First-principles data

Formula, Space group, Case, Functional, Remark, Result, measured
Ge2SiC, P3m1, "Ge-site Ga (Ga_Ge) (next to 1 C), sublattice concentration 1/18", MACE-MPA-0 (machine-learned potential), -, energy of substitution 0.2 eV, -
Sb2Se2Te, R-3m, "ultrathin sheet, 1 layer thick", revPBE+D3(BJ), -, EA 4.3 eV, -
KHgAs(11-20) surface, P63/mmc, 6.8 Å slab, DFT-PBEsol, -, computed band gap 0.2 eV, "bulk KHgAs (P63/mmc): band gap 0.14 eV (single crystal, thermal activation fit of resistivity)"
Zr2NbN3, Immm, -, PET-OMat-S (machine-learned potential), -, average volume per atom 12 Å³/atom, -
Si2CGe, Cm, "neutral Si-on-C antisite (Si_C), +2% biaxial strain in the (10-10) plane of the ordered structure, 32-atom supercell, referenced to the pure elements", DFT (LDA), doubtful: it includes the strain energy of another functional's geometry, defect formation enthalpy ΔH_f -1.9 eV, -
TaNbTc2, -, "(110)-oriented film, ≈9-Å-thick layer", rev-vdW-DF2, -, computed band gap 0.0 eV, -
Mg4PdZn(100) surface, C2/m, 15.2 Å slab, PET-OMat-S (machine-learned potential), -, surface energy γ 0.7 J m-2, -
SnSi5C6, Cm, "neutral C vacancy (site 1 of 6), 36-atom cell", DFT-HSE06, -, computed maximum bandgap in the neighbourhood of the Fermi energy 1.176 eV; computed occupied-unoccupied gap 0.190 eV, -
Ga2AlSb3(100) surface, Imm2, 8.8 Å slab, HSE06@PBE, -, EA 3.7 eV, -
Co5Pt, P2/m, -, MEAM (force field), -, "Voigt–Reuss–Hill shear modulus 77.92 GPa; polycrystalline Young's modulus (Hill) 208.2 GPa; isotropic Poisson ratio (VRH) 0.336; speed of sound (longitudinal, polycrystalline) 5.308 km s⁻¹; v_t (polycrystal) 2.639 km s⁻¹; Debye temperature from elastic constants 383.9 K", -
alpha-zinc(II) chloride(110) surface, -, 9.7 Å slab, PBE+D3, -, ionization energy 7.6 eV, -
MnVN2, R-3m, -, DFT-PBE, -, net spin moment 0.8 Bohr magnetons per atom, -
TaWN2(11-20) surface, P3m1, 7.6 Å slab, DFT-PBEsol, -, vertical distance between the film's topmost and bottommost nuclei 6.664 Å, -
palladium(001) surface, -, 3.9 Å slab, DFT-PBEsol, -, surface energy γ 1.9 J m-2, "Pd (fcc, Fm-3m): mean surface energy 2.1 J/m²"
B2 ScAg(110) surface, -, 4.8 Å slab, DFT-PBEsol, -, workfunction 3.6 eV, -
titanium monosilicide(010) surface, Cmmm, 6.3 Å slab, DFT-PBE, -, mean nearest-neighbour distance 2.642 Å; vertical distance between the film's topmost and bottommost nuclei 4.169 Å; smallest interatomic separation 2.641 Å, -
RuCoSi2, -, "(001)-oriented film, thickness of about 9 Å, with substitution of the outermost Ru by Ni", DFT-PBEsol, -, mean nearest-neighbour distance 2.306 Å; vertical distance between the top and bottom atoms 7.302 Å; distance from a substituent to the closest unsubstituted atom of the slab 2.278 Å, -
L1₁-ordered PtCu, -, "neutral Cu monovacancy (V_Cu), 32-atom host supercell, Pt-rich regime", PET-OMat-S (machine-learned potential), -, defect formation enthalpy ΔH_f 0.8 eV, -
zirconium monoarsenide, Fm-3m, "neutral Zr monovacancy (V_Zr), 32-atom host supercell, Zr-rich regime", DFT-PBE, -, defect formation enthalpy ΔH_f 1.6 eV, -
α-trilithium antimonide, -, -, r2SCAN+rVV10, -, computed maximum bandgap in the neighbourhood of the Fermi energy 0.796 eV; computed occupied-unoccupied gap 0.796 eV, "band gap 1.0 eV (hexagonal, n-type)"
Sr2Pb2Bi2AsCl3, Cm, -, DFT (LDA), -, average volume per atom 30 Å³/atom, -
VFeB2(010) surface, Amm2, 7.5 Å slab, DFT-PBE, -, net spin moment 0.4 Bohr magnetons per atom, -
muriate of potash(001) surface, -, 6.2 Å slab, PET-OMAD-S (machine-learned potential), -, surface energy γ 0.1 J m-2, "surface energy 0.11 J/m² ((001) face, extrapolated to 0 K, cleavage or contact angle)"
InAlCTe, R3m, -, PET-MAD-S 1.6 (machine-learned potential), -, bulk modulus K 56 GPa, -
Hf2Mo2CN, Cmmm, "N-site S (S_N), sublattice concentration 1/4", DFT-PBE, doubtful: it includes the strain energy of another functional's geometry, energy of substitution 2.3 eV, -
ZrPtS2Se2, Pm, "sheet, 1 layer", r2SCAN+D3(BJ), doubtful, EA 4.9 eV, -
NaLiN2O6, R-3, -, DFT-PBEsol, doubtful: it includes the strain energy of another functional's geometry, heat of formation -1.1 eV/atom, -
GaSc3O6, R3, -, DFT-r2SCAN, -, computed band gap 4.9 eV, -
CaMg4O5, R-3m, "neutral Ca vacancy, 40-atom cell", DFT (LDA), "doubtful: the moment doesn't fit the electron count, so bands are partly filled on this k-mesh", computed maximum bandgap in the neighbourhood of the Fermi energy 4.255 eV; computed occupied-unoccupied gap 0.000 eV, -
HfMoN2, P-6m2, -, DFT-PBEsol, -, bulk modulus K 315 GPa, -
epsilon-Ag3Sn(100) surface, -, 12.2 Å slab, PBE+D3(BJ), -, workfunction 4.4 eV, -
Si7Ge, Cm, "Ge-site As (As_Ge), sublattice concentration 1/4", DFT (LDA), doubtful: it includes the strain energy of another functional's geometry, energy of substitution 0.3 eV, -